Calculated properties

According to DFT (PBE), TaVN2 (P3m1) has a mean atomic volume of 12.0 Å³ per atom.

According to PBE+D3(BJ), In2Ga2Se3Te (P3m1) has a lattice constant a of 3.970 angstrom, a c of 16.48 angstrom, a ρ of 5.417 g/cc and a mean nearest-neighbour distance of 2.605 angstrom.

According to PBE+SOC, SbAlP2 (R3m) has a calculated band gap E_g of 0.00 eV.

At the EAM (force field) level, TaMo3 (Pmma) shows an energy difference ΔE with respect to the Fm-3m ordered configuration of 8.917 meV per atom.

At the MACE-MPA-0 (machine-learned potential) level, orthorhombic molybdenum hemicarbide (-0.5% biaxial strain in the (001) plane) shows an energy relative to the unstrained structure of 0.945 meV per atom and an average in-plane stress (tensile positive) of -2.415 GPa.

At the PET-MAD-S 1.6 (machine-learned potential) level, SrTaNO2 (Pmc2_1) shows a VRH shear modulus G of 85.67 GPa, an E_Hill of 215.5 GPa, a ΔE (vs. C2/m phase) of -16.43 meV per atom, a Poisson's ratio (Hill) of 0.258, a polycrystalline longitudinal elastic wave velocity v_l of 5.775 km s⁻¹ and an isotropic aggregate V_S of 3.299 km s⁻¹.

According to HSE06@PBE, beta-cristobalite silicon dioxide (Fd-3m) (+2.4% uniaxial strain along [111], other dimensions held) has a calculated direct gap E_g,dir of 7.018 eV. As measured, unstrained SiO2 (P42/mnm) has an optical gap of 8.75 eV (single crystal, 290 K, optical absorption threshold).

According to HSE06 hybrid DFT, ordered Ga0.375Al0.625N (Pm) has a calculated direct gap E_g,dir of 4.558 eV.